DFT results

compound; space group; method; volume [Å³/atom]; observed
tetragonal sodium gallium selenide NaGaSe₂; I-4m2, no. 119; r2SCAN+rVV10; 23; -
ZrP2; Pnma; r²SCAN; 17; volume 16.69 Å³/atom (diffraction)
monoclinic titanium niobium tungsten oxide Ti₃Nb₂WO₁₄; P2₁/m, no. 11; r2SCAN+rVV10; 12; -
hexagonal lithium platinum silicide Li₂PtSi₃; P6₃/mmc, no. 194; r²SCAN; 14; -
CsCl-type ScRh; -; r²SCAN; 17; volume 16.45 Å³/atom (diffraction)
Ga4Sb3As; C2; r2SCAN+rVV10; 27; -
BeSiAs2; Pmc21; HSE06; 19; -
monoclinic MgZnGaS₃Cl; Pc, no. 7; HSE06; 22; -
orthorhombic lutetium nickel silicide LuNiSi₂; Cmcm, no. 63; r²SCAN; 15; -
triclinic hafnium titanate; P-1, no. 2; HSE06; 11; -
hexagonal barium nitride Ba₃N; P6₃22, no. 182; r²SCAN; 38; -
rhombohedral lithium vanadium chloride Li₂VCl₆; R-3, no. 148; r2SCAN+rVV10; 20; -